DFT results

## Ba1 In1 P1 in I4_1md
PBE results
remark: doubtful: it includes the strain energy of another functional's geometry
ΔE_f: -0.60 eV atom⁻¹

## O8 Si3 W1 in C2, -2% uniaxial strain parallel to [001]
PBEsol results
cell volume per atom: 16.1 Å³ per atom

## Al1 As1 In1 P1 in Pmm2, +2% uniaxial strain parallel to [100]
MS2 results
hole effective mass m_h* harmonically averaged over directions: 0.228 mₑ

## ordered ZnS0.5Se0.5 in R3m
vdW-DF-cx results
cell volume per atom: 21.1 Å³ per atom

## hcp Co in P63/mmc
revTPSS results
cell volume per atom: 10.4 Å³ per atom
measured: volume 11.07 Å³/atom (diffraction)

## ordered PbS0.5Se0.5, sheet
vdW-DF-cx results
remark: doubtful
ionization potential: 4.36 eV

## Bi1 C1 K2 O7 P1 in P2_1/m, +4.5% uniaxial strain parallel to [100]
PBEsol results
longest C bond length in the first coordination shell: 1.326 Å
⟨ε_⊥⟩: -1.257 %

## trisilver arsenide in P6_3/mmc
PBE results
bulk modulus B_0: 79 GPa

## Al1 B3 N2 P2, sheet
HSE06 results
calculated band gap: 2.64 eV

## Mn1 Ni4 in I4/mmm
PET-OMat-S (machine-learned potential) results
remark: without LO-TO splitting
highest optical phonon frequency at Γ: 282 1/cm

## Br6 Cs2 Pb1 Sn1 in P4/mmm, +3.6% axial strain along [100] at fixed cross-section
CHGNet 0.3.0 (machine-learned potential) results
strain energy per atom: 3.778 meV per atom
uniaxial stress (tension positive): 0.706 GPa

## Ga3 Lu1 O6 in Cm
SevenNet-0 (machine-learned potential) results
remark: without LO-TO splitting
highest optical phonon frequency at Γ: 749 1/cm

## Ge7 S1 Se7 Sn1 in Pm, -0.75% uniaxial strain parallel to [001]
rVV10 results
remark: doubtful
CBM effective mass: 0.41 mₑ

## CsO in Fm-3m, at 1 GPa
PBE+D3(BJ) results
calculated band gap: 0.00 eV

## titanium monoarsenide in P6_3/mmc, +4.5% shear, axes [1-100] and [11-20]
PBEsol results
average DOS within approximately ±0.2 eV of the Fermi level: 0.422 states/eV per atom
strain energy per atom: 6.319 meV per atom
shear stress σ_s: 2.665 GPa

## C1 Ga2 S1 in P3m1, (0001)-plane biaxial strain: +1%
PBE results
remark: without LO-TO splitting
highest optical phonon frequency at Γ: 616 1/cm